{"compound": "In(NH3)2F3", "space_group": "C2/m", "method": "r²SCAN+rVV10 shifted to the HSE06 gap", "n_∞": 1.50, "electronic contribution to the dielectric constant": 2.25, "index of refraction at 589 nm": 1.51, "long-wavelength birefringence": 0.017, "Δn(589 nm)": 0.019, "Abbe number": 73}
{"compound": "NaCa4(BO3)3", "space_group": "Ama2, no. 40", "method": "r²SCAN shifted to the HSE06 gap", "n_∞": 1.70, "electronic contribution to the dielectric constant": 2.88, "index of refraction at 589 nm": 1.71, "long-wavelength birefringence": 0.039, "Δn(589 nm)": 0.041, "Abbe number": 61}
{"compound": "Pb3Zr2TiO9", "space_group": "P3m1, no. 156", "method": "r²SCAN shifted to the HSE06 gap", "n_∞": 2.35, "electronic contribution to the dielectric constant": 5.54, "index of refraction at 589 nm": 2.44, "long-wavelength birefringence": 0.050, "Δn(589 nm)": 0.062, "Abbe number": 21}
{"compound": "Cd2Si(P2O7)2", "space_group": "C2/c", "method": "r²SCAN shifted to the HSE06 gap", "n_∞": 1.60, "electronic contribution to the dielectric constant": 2.57, "index of refraction at 589 nm": 1.61, "long-wavelength birefringence": 0.025, "Δn(589 nm)": 0.026, "Abbe number": 76}
{"compound": "rock-salt TlBr", "space_group": "Fm-3m", "experiment": "TlBr (CsCl type, Pm-3m): electronic permittivity = 5.41; TlBr (Pm-3m): refractive index = 2.418 (at 589 nm)", "method": "r²SCAN+rVV10 shifted to the HSE06 gap", "n_∞": 2.20, "electronic contribution to the dielectric constant": 4.86, "index of refraction at 589 nm": 2.34, "direct absorption onset at α = 1 μm⁻¹ [eV]": 2.74, "calculated absorption edge offset above E_g [eV]": 0.03, "direct absorption onset at α = 10 μm⁻¹ [eV]": 3.75}
{"compound": "Rb4BiPa3O12", "space_group": "Im-3m", "method": "r²SCAN shifted to the HSE06 gap", "n_∞": 2.06, "electronic contribution to the dielectric constant": 4.25, "index of refraction at 589 nm": 2.14, "Abbe number": 16, "direct absorption onset at α = 1 μm⁻¹ [eV]": 3.22, "calculated absorption edge offset above E_g [eV]": 0.38}
{"compound": "PbFe2O(BO3)2", "space_group": "R32", "method": "r²SCAN+U shifted to the HSE06 gap", "n_∞": 1.80, "electronic contribution to the dielectric constant": 3.26, "index of refraction at 589 nm": 1.85, "long-wavelength birefringence": 0.075, "Δn(589 nm)": 0.093, "Abbe number": 22}
{"compound": "RbAg2VCl8", "space_group": "P-1, no. 2", "method": "r²SCAN+rVV10 shifted to the HSE06 gap", "n_∞": 3.56, "electronic contribution to the dielectric constant": 12.7, "index of refraction at 589 nm": 1.84, "long-wavelength birefringence": 2.761, "Δn(589 nm)": 1.546, "direct absorption onset at α = 1 μm⁻¹ [eV]": 0.71}